Simulation summary

r2SCAN meta-GGA predicts that La2IrIn8 (P4/mmm) has an atomic volume of 25 Å³/atom. Measurements on it find a volume of 24.79 Å³/atom (293 K, diffraction).
PBEsol, for the best-conducting or the mean polarisation gives Lu2MgPd3 (P4/mmm) (wavelength: 633, thickness: 10) a lowest plasmon resonance energy (max-conductivity or avg. polarization) of 10.10 eV.
r2SCAN+rVV10 gives Cs4AuCl3 (P4/mmm) a net spin moment of 0.0 Bohr magnetons per atom.
r2SCAN+rVV10 gives La4SiTe3 (I4/mmm) a D_calc of 6.07 g/cc, a signed distance to the hull of all other phases (positive above) of 27 meV per atom, a cohesion energy of 5.28 eV atom⁻¹ and a Fermi-level density of states of 0.44 per eV per atom.
r2SCAN meta-GGA predicts that Sc2PtAuSb2 (P-4m2) has an atomic volume of 22 Å³/atom.
DFT (PBEsol) gives CaCu4Al (Cmmm) a net spin moment of 0.0 Bohr magnetons per atom.
r2SCAN meta-GGA predicts that BaInGaP2 (P-6m2) has an atomic volume of 26 Å³/atom.
r2SCAN meta-GGA predicts that Ca3Ga8 (Immm) has an enthalpy of formation of -0.5 eV atom⁻¹.
r2SCAN meta-GGA gives Li4IrH3 (R-3m) an atomic volume of 9 Å³/atom.
derived from perturbation theory for the dielectric response (r2SCAN) gives HfS2 (I4_1/amd) a highest principal index of refraction of 2.98 and a largest principal component of the Born dynamical charge on hafnium of 6.81 e.
r2SCAN meta-GGA predicts that Ru2Ir7C (P-6m2) has a theoretical band gap of 0.0 eV.
r2SCAN+rVV10 predicts that ThC2 (P3121) (wavelength: 633, thickness: 10) has a lowest principal plasma energy of 2.40 eV, a ratio of the second-largest to the largest principal plasma energy of 1, an optical reflectivity at a wavelength of 633 nm of 73 %, a plasmonic FOM (−Re ε/Im ε) at 633 nm of 1.18, a lightness L* of 87 and a CIELAB a* of -6.
r2SCAN meta-GGA gives CaCu4Zn2 (I4/mmm) a theoretical band gap of 0.0 eV.
r2SCAN meta-GGA predicts that ScCoBC (P4/nmm) has an atomic volume of 11 Å³/atom.
r2SCAN+rVV10 predicts that AuSbTe (P-3m1) has an atomic volume of 25 Å³/atom.
r2SCAN meta-GGA gives scheelite-type NaTcO4 (I41/a) a D_calc of 3.74 g/cc, a signed distance to the hull of all other phases (positive above) of -143 meV per atom and a cohesion energy of 4.89 eV atom⁻¹.